[r²SCAN] CdNi4Ga3 [R-3m]: crystal density = 9.061 g/cc, average nearest-neighbor distance = 2.442 angstrom, a = 4.109 angstrom, lattice constant c = 20.92 angstrom, Cd-site bond length averaged over the 14 nearest neighbours = 2.775 angstrom
[r²SCAN] B₆Co₂₁Mn₂ [Fm-3m, #225], pressure: 6 GPa: magnetic moment per atom = 1.21 Bohr magnetons per atom
[GGA-PBEsol] Al₃Te₄ [C2/m, #12]: cell volume per atom = 25.8 Å³/atom
[HSE] MgCd3Zn2Se6 [Cm], -0.5% biaxial strain in the (001) plane: theoretical Eg (direct) = 1.973 eV
[r²SCAN] CoPtTiZn [F-43m, #216] (remark: not the ground state): compression modulus = 180 GPa
[PBEsol+DMFT] Sc4TaTiCo6 [I4/mmm]: long-time d-shell moment in the paramagnet (maximum over sites) = 0.389 μ_B, maximum equal-time d-shell moment = 1.602 μ_B, quasiparticle mass renormalisation = 1.625
[LDA] Cd2WNbN4 [P-6m2], at 10 GPa: density of states within about 0.2 eV of the Fermi energy = 0.333 states/eV per atom
[HLE16] Y3CoAlS7 [P63]: magnetic moment per atom = 0.25 Bohr magnetons per atom
[HSE06+D3] Mo₃Se₈W [P-6m2, #187], under biaxial strain of -3% in the (0001) plane: theoretical electronic band gap = 1.41 eV
[LDA] InAl2As3 [Imm2]: shear sound speed (polycrystalline) = 2.864 km s⁻¹, ΘD (elastic) = 329.5 K
[HSE] AlO₄W [C2/m, #12], under biaxial strain of +2% in the (100) plane: a = 8.931 angstrom, b-axis length = 5.829 angstrom, lattice constant c = 4.647 angstrom, crystal density = 7.552 g/cc, average nearest-neighbor distance = 1.906 angstrom, d_min(W–first shell) = 1.907 angstrom; vs measured: AlO4W (C2/m): a = 9.069, b = 5.705, c = 4.541 Å (X-ray diffraction, on the paper's own axes); unstrained AlO4W (C2/m): density = 7.69 g/cm³ (single crystal)
[GGA-PBEsol] AuTaS3 [Cmcm], at 12 GPa: density of states within about 0.2 eV of the Fermi energy = 0.064 states/eV per atom
[MACE-MPA-0 (machine-learned potential)] F₆MnPbZn [P312, #149]: isotropic shear modulus μ (Hill approximation) = 25.69 GPa, Young's modulus (Voigt–Reuss–Hill average) = 68.23 GPa, elastic stiffness constant C11 = 105.6 GPa, elastic stiffness constant C12 = 56.05 GPa, elastic stiffness constant C13 = 51.25 GPa, elastic stiffness constant C33 = 76.78 GPa
[r²SCAN+D4] SSeZn₂ [Cm, #8] (remark: doubtful: it includes the strain energy of another functional's geometry): configurational energy (Pm ordering taken as zero) = 1.764 meV per atom
[mBJ] Lu₂O₅Pb₂ [P4/mmm, #123]: hole effective mass mh* harmonically averaged over directions = 0.938 m0
[vdW-DF-cx] Co₃NiSi₄Zr₂ [P-4m2, #115] (remark: doubtful: it includes the strain energy of another functional's geometry): formation enthalpy = -0.83 eV atom⁻¹